Q: What does rMS-RPBEl give for NiAs-type TiAs (#194)?
A: The volume is 17.6 Å³ per atom.

Q: What does SG4 give for K3F2Br (Immm) (+4.5% uniaxial strain along [100])?
A: The volume is 26.2 Å³ per atom.

Task: estimate the r2SCAN+rVV10 result for SnSi3 (Imm2) (+0.8% uniaxial strain along [001]).
Answer: volume 23.3 Å³ per atom

Task: estimate the HSE result for TaNbMoMn (Imm2).
Answer: volume 15.4 Å³ per atom

Q: What does r2SCAN+D3(BJ) give for In$_{3}$Ga$_{2}$As$_{4}$P (#8)?
A: The volume is 25.2 Å³ per atom.

Q: What does HSE give for HgCu (#166)?
A: The volume is 16.5 Å³ per atom.

Task: estimate the HSE result for LaYBi$_{2}$ (#166) (-0.5% biaxial strain in the (10-10) plane).
Answer: volume 33.7 Å³ per atom

Q: What does HSE give for TaCo$_{2}$Al (#123)?
A: The volume is 12.4 Å³ per atom.

Task: estimate the r²SCAN result for BaMgPtGe$_{2}$ (#119).
Answer: volume 22.2 Å³ per atom

Task: estimate the GGA-PBEsol result for TiTaCN (#157).
Answer: volume 11.1 Å³ per atom

Task: estimate the PET-OMat-S (machine-learned potential) result for SrCa$_{3}$S$_{4}$ (#123) (+1.5% uniaxial strain along [110]).
Answer: volume 24.8 Å³ per atom

Task: estimate the PET-OMAD-S (machine-learned potential) result for BaAuZnIn (#160).
Answer: volume 26.9 Å³ per atom

Task: estimate the HSE result for SrAgBi (#109) (at 2 GPa).
Answer: volume 30.4 Å³ per atom
As measured, SrAgBi (P63/mmc) at ambient pressure has a volume of 29.10 Å³/atom (diffraction).

Q: What does GGA-PBEsol give for Li2AgPSeS3 (#8)?
A: The volume is 20.1 Å³ per atom.

Q: What does MACE-MPA-0 (machine-learned potential) give for TaAu (#123) (3 + 3 superlattice)?
A: The volume is 18.0 Å³ per atom.

Q: What does MS2 give for RbPSe$_{3}$ (#71)?
A: The volume is 32.1 Å³ per atom.
Experiment gives RbPSe3 (P3121) a volume of 29.22 Å³/atom (100 K, diffraction).

Task: estimate the GGA-PBEsol result for CaY$_{2}$TiO$_{6}$ (#146).
Answer: volume 13.0 Å³ per atom

Task: estimate the TM result for InTe (Fm-3m).
Answer: volume 29.1 Å³ per atom
Measurements on it find a volume of 29.22 Å³/atom (diffraction).

Q: What does N12 give for Cu$_{2}$CoIrS$_{4}$ (#6)?
A: The volume is 16.8 Å³ per atom.

Task: estimate the r²SCAN result for CuHg2TlTe4 (Cm).
Answer: volume 33.4 Å³ per atom

Task: estimate the HSE result for Na$_{2}$Mg$_{2}$SbAs (#129) (2 + 2 superlattice).
Answer: volume 25.1 Å³ per atom

Task: estimate the PET-OMat-S+D3(BJ) (machine-learned potential) result for MgLuNS (#123).
Answer: volume 15.2 Å³ per atom

Q: What does N12 give for PtNiGe$_{2}$ (#26)?
A: The volume is 14.4 Å³ per atom.

Task: estimate the r²SCAN result for SrMn$_{2}$Sb$_{2}$ (#139) (at 0.5 GPa).
Answer: volume 26.2 Å³ per atom

Q: What does MS-PBEl give for MgVSn (#129) (at 4 GPa)?
A: The volume is 18.6 Å³ per atom.

Q: What does GGA-PBEsol give for Ba$_{2}$SSe (#166)?
A: The volume is 33.4 Å³ per atom.

Task: estimate the r²SCAN result for Cs$_{8}$AsPI$_{2}$ (#12).
Answer: volume 58.0 Å³ per atom

Q: What does optB88-vdW give for TiSi2-type TiGe$_{2}$?
A: The volume is 16.8 Å³ per atom.
In experiments on it, the volume is 15.97 Å³/atom (diffraction).

Task: estimate the r²SCAN result for Ga$_{2}$AlAsSb$_{2}$ (#156).
Answer: volume 27.0 Å³ per atom

Task: estimate the optB88-vdW result for Sr$_{2}$OTe (#129).
Answer: volume 27.4 Å³ per atom

Task: estimate the OFR2 result for AlPS$_{4}$ (#82) (+1.5% biaxial strain in the (001) plane).
Answer: volume 22.3 Å³ per atom
In experiments on unstrained AlPS4 (P222), the volume is 23.99 Å³/atom (diffraction).

Task: estimate the DFT-LDA result for Ca$_{3}$Mg$_{3}$Ge$_{2}$O$_{2}$ (#42).
Answer: volume 17.6 Å³ per atom